Simulation summary

Formula  Symmetry  System  Theory  Remark  Cell volume per atom [Å³/atom]  measured
Ba4PBiS  I4mm  at 1 GPa  PET-OMAD-S (machine-learned potential)  -  38.6  -
BiAlBa2O6  #225  -  DFT-PBEsol  -  13.3  -
Ti3Te4  #12  at p = 3 GPa  GAM  -  23.2  -
Fe2Ni3Ge  P-3m1  -  DFT-r2SCAN  -  11.7  -
TlScF6  R-3  -  SevenNet-0 (machine-learned potential)  -  18.3  -
GaPbBi2  Fm-3m  -  DFT (LDA)  -  27.0  -
B20 manganese monogermanide  -  ↑↑↓↓  DFT-r2SCAN  doubtful  14.4  -
GaCuMg2Se4  #42  -  DFT-HSE06  -  24.2  -
In3Al4AsBi6  R3m  -  DFT-r2SCAN  -  33.4  -
Ga5Al2P3Sb4  R3m  +2% biaxial strain in the (0001) plane  vdW-DF2  -  28.9  -
GaTa2C MAX phase  #194  at p = 8 GPa  PET-OMat-S (machine-learned potential)  -  13.9  -
SnCa2Ba  #63  under biaxial strain of -0.8% in the (001) plane  DFT-PBEsol  -  38.0  -
AuK2  #191  -  WC  -  32.1  -
C5H12Cl2N2Pd  #19  at p = 3 GPa  r²SCAN+rVV10  -  8.5  C5H12Cl2N2Pd (P212121) at ambient pressure: volume = 10.13 Å³/atom (150 K, diffraction)
NbHf2S5Te  #8  -  rev-vdW-DF2  -  22.5  -
NaSbSeTe  #160  -  PET-OMAD-S (machine-learned potential)  -  28.2  -
Al6AsP5  Cm  +2% uniaxial strain along [001]  DFT-PBEsol  -  21.0  -
C14H4Se12  #4  -  r²SCAN+D3(BJ)  -  17.9  -
TiZrNi2  #12  -  EAM (force field)  doubtful: it relaxed to a cell whose proportions differ from the given one's by over 8%  15.0  -
Al5Ni2RhCo2  #38  under biaxial strain of +0.5% in the (010) plane  PET-OMat-S (machine-learned potential)  -  12.3  -
CoNiCu3Al5  P4mm  -  DFT-PBEsol  -  12.3  -
InPd2Te  #187  -  MACE-MPA-0 (machine-learned potential)  -  21.4  -
AuAgCl6  P312  -  PET-MAD-S 1.6 (machine-learned potential)  -  23.7  -
Mo3TiGe8  #6  -  PET-MAD-S 1.6 (machine-learned potential)  -  15.8  -
GdCsS2  #166  -  PET-OMat-S (machine-learned potential)  -  30.2  volume = 29.41 Å³/atom (293 K, diffraction)
CuLaSi  #129  -  BEEF-vdW  -  21.2  CuLaSi (P63/mmc): volume = 21.41 Å³/atom (diffraction)
NiLi4N2  #71  -  r²SCAN+rVV10  not the ground state  12.2  -
CuKRbP  #11  -  DFT-PBEsol  -  26.8  -
AuMo4GeC2  #187  ε_[11-20] = -0.8%, uniaxial  DFT-r2SCAN  -  13.6  -
V4AlB5  Amm2  at 1.5 GPa  DFT-PBEsol  -  9.3  -
NbWMoCo5  Amm2  -  DFT-PBEsol  -  12.2  -
Na2ZrSeO6  R-3  -1% biaxial strain in the (0001) plane  DFT-HSE06  -  10.8  -